Calculated properties

GLLB-SC run on chalcopyrite copper gallium telluride, +1.5% uniaxial deformation along [100] finished: hole effective mass (harmonic mean over directions) = 0.157 m_e [experiment: CuGaTe2 (I-42d): hole mass 0.65 m_e (powder, doped, 300 K, density-of-states mass from measured Seebeck and Hall data)]
r2SCAN run on IrCo7 (P4/mmm) (remark: doubtful: it relaxed to a cell whose proportions differ from the given one's by over 8%) finished: E_form = -0.01 eV per atom
PBEsol run on Pd3Cu3C2 (R32) finished: volume = 12.0 Å³/atom
PET-OMAD-S (machine-learned potential) run on Al3Ti5 (Cmmm) (remark: without LO-TO splitting) finished: highest-frequency Γ mode without LO–TO splitting = 309 cm⁻¹
HSE12s run on Pd9Fe2Hf (P4/mmm), biaxially strained by +2% in the (110) plane, cell otherwise fixed finished: net spin moment = 0.77 μ_B/atom
r2SCAN run on Zn5NiTi2 (I4/mmm) finished: volume = 13.9 Å³/atom
rVV10 run on SnPdSe4 (P21/c) finished: bulk modulus = 55 GPa
HSE06 run on Tl3ClBr2 (P-3m1) finished: theoretical density = 6.014 g/cm^3, mean nearest-neighbor separation = 3.323 Å, cell length a = 4.721 Å, c = 11.56 Å, mean Tl-site bond distance (CN = 6) = 3.339 Å